First-principles data

Compound; Symmetry; Case; Functional; Result; experimental value
Na₂SrPbI₆; R3; -; TASK; theoretical direct gap E_g,dir 4.728 eV; -
AuCd2GaTe4; I-42m; -; rSCAN; theoretical direct gap E_g,dir 0.379 eV; -
Cs₂AgRhCl₆; P-3m1; +1% (10-10) biaxial strain; DFT (LDA); theoretical direct gap E_g,dir 1.320 eV; -
AuCuSc₂O₄; P-6m2; at 4 gigapascals; DFT (r2SCAN); theoretical direct gap E_g,dir 2.383 eV; -
LuAl2Ga2N5; R3m; -; DFT (LDA); theoretical direct gap E_g,dir 2.414 eV; -
BaScAgS₂Se; Cmcm; at 3 gigapascals; DD-PBE0; theoretical direct gap E_g,dir 2.083 eV; -
CdBr2; P3m1; -; hybrid DFT (HSE06); theoretical direct gap E_g,dir 3.837 eV; CdBr2 (R-3m): band gap = 4.47 eV
MgGeN₂; R3m; +1% uniaxial deformation along [0001], cell otherwise fixed; r2SCAN50; "theoretical direct gap E_g,dir 4.635 eV; E_strain 1.157 meV per atom; uniaxial stress (+ tensile, − compressive) 3.516 GPa"; MgGeN2 (Pna21): band gap = 4.28 eV (film, optical transmittance)
CsSnGaCl₆; P312; -; PBEsol+D3(BJ); theoretical direct gap E_g,dir 2.702 eV; -
NaGaGe; P63/mmc; -; hybrid DFT (HSE06); theoretical direct gap E_g,dir 0.977 eV; -
SnTiO3; P21/m; +2.4% biaxial strain in the (010) plane; mBJ; theoretical direct gap E_g,dir 2.511 eV; -
TiMnCoSn; F-43m; -; hybrid DFT (HSE06); "theoretical direct gap E_g,dir 1.360 eV; arithmetic mean of the Voigt and Reuss shear moduli 133.2 GPa; isotropic Young's modulus in the Voigt–Reuss–Hill (VRH) scheme 327.3 GPa; C11 368.4 GPa; C12 117.3 GPa; C44 138.5 GPa"; -
cubic BN; -; under +1.5% shear between [110] and [001]; DFT (LDA); theoretical direct gap E_g,dir 8.565 eV; BN (hexagonal (layered), P63/mmc): smallest direct gap = 6.42 eV (film, 300 K, photocurrent excitation spectroscopy)
Sr₂LuSbO₆; C2/m; -; hybrid DFT (HSE06); theoretical direct gap E_g,dir 5.608 eV; -
In₄AlP₃Sb₂; Imm2; -; HISS; "theoretical direct gap E_g,dir 1.109 eV; hole conductivity effective mass (directional harmonic mean) 0.190 m₀"; -
corundum-type In₂O₃; R-3c; +1.5% (11-20) biaxial strain; DD-RSH-CAM+SOC; theoretical direct gap E_g,dir 3.618 eV; unstrained In2O3 (Ia-3): band gap = 2.7 eV